Simulation summary

Calculations on CuAu-I GaAlAs2 with GFN1-xTB (tight binding) yield a volume of 23 Å³/atom.

As measured, unstrained Mg2Si (Fm-3m) has a volume of 21.22 Å³/atom (diffraction). Calculations on cubic magnesium silicide (-3% uniaxial deformation along [001]) with WC yield a volume of 21 Å³/atom.

In the lab, unstrained SiC (P63mc) shows a volume of 10.34 Å³/atom (diffraction). Calculations on 2H-silicon carbide in P63mc ((11-20) in-plane biaxial strain of -0.8%) with DFT-PBEsol yield a volume of 10 Å³/atom.

As measured, Ba2N (R-3m) has a volume of 35.03 Å³/atom (293 K, diffraction). Calculations on dibarium nitride (Ba2N) in R-3m with DFT-r2SCAN yield a volume of 36 Å³/atom.

With DFT-PBE, we obtain for RhIn3 in Pm-3m a volume of 21 Å³/atom.

As measured, unstrained BN (F-43m) has a volume of 5.91 Å³/atom (diffraction). Calculations on boron nitride (BN) in F-43m ((001) in-plane biaxial strain of +2%) with BLYP yield a volume of 6 Å³/atom.

Experiment gives Ag (Fm-3m) at ambient pressure a volume of 16.87 Å³/atom (diffraction). With DFT-r2SCAN, we obtain for fcc silver (under 15 GPa) a volume of 16 Å³/atom.

When Au2S (Pn-3m) is measured, the volume is 21.09 Å³/atom (diffraction). Calculations on Au2S in Pn-3m with MACE-MPA-0 (machine-learned potential) yield a volume of 25 Å³/atom.